Simulation summary

## Sn3GeO8 [No. 115], at 2.5 GPa
GGA-PBEsol results
lowest optical-branch frequency at the BZ center (negative for an imaginary mode): 50.13 cm^-1

## Cu-Ga compound CuGa7 [No. 225], on the lattice of AgGa7
HSE12 results
calculated E_gap: 0.00 eV

## Ag2HgPbS2Se2 [No. 42]
PET-OMat-S (machine-learned potential) results
K_0: 44 GPa

## zinc telluride [No. 59]
PET-OMat-S (machine-learned potential) results
directionally averaged lattice thermal conductivity κ_L at room temperature: 2.465 W/(m K)
average lattice thermal conductivity of the isotopically pure crystal at room temperature: 2.497 W/(m K)
experiment: ZnTe (F-43m): thermal conductivity 13.21 W/(m K) (295 K, photopyroelectric diffusivity and effusivity)

## Al7As5Sb2 [R3m]
r2SCAN meta-GGA results
formation energy per atom: -0.49 eV atom⁻¹

## Au-Sn compound Au3Sn [No. 59]
GGA-PBEsol results
average DOS within approximately ±0.2 eV of the Fermi level: 0.257 states/eV per atom

## calcium silver nitride (CaAgN) [No. 131]
PET-MAD-S 1.6 (machine-learned potential) results
volume: 17.5 Å³ per atom

## magnesium niobium oxide (Mg3Nb2O8) [No. 12], -4.5% uniaxial strain along [001], other dimensions held
r2SCAN meta-GGA results
calculated minimum direct band gap: 4.922 eV

## hafnium scandium phosphide (Hf3ScP4) [No. 156]
r2SCAN meta-GGA results
formation energy per atom: -1.50 eV atom⁻¹

## indium aluminum arsenide (InAl2As3) [No. 44]
PBE0 results
calculated E_gap: 2.50 eV

## radium lanthanum bismuth oxide (Ra2LaBiO6) [No. 12]
HSE06 hybrid DFT results
calculated minimum direct band gap: 3.657 eV

## RhPt2Zn [Cmmm], -1.5% biaxial strain in the (001) plane
HSE06 hybrid DFT results
calculated E_gap: 0.00 eV

## Ti2Ge5C7 [R3m], -1.2% biaxial strain in the (0001) plane
GGA-PBEsol results
E_strained − E_unstrained: 4.646 meV atom⁻¹
average of the two in-plane principal stresses (tension taken as positive): -5.182 GPa

## Cd3Hg2S4Te [Imm2], +3% biaxial strain in the (100) plane, other dimensions held
Stillinger-Weber (force field) results
E_strained − E_unstrained: 19.61 meV atom⁻¹
average of the two in-plane principal stresses (tension taken as positive): 3.742 GPa

## Bi4Sb2Se3 [No. 164]
PBEsol+D3(BJ) results
electron effective mass: 0.06 mₑ

## Pb3CdSTe3 [No. 160]
DFT-LDA results
lowest optical-branch frequency at the BZ center (negative for an imaginary mode): 40.56 cm^-1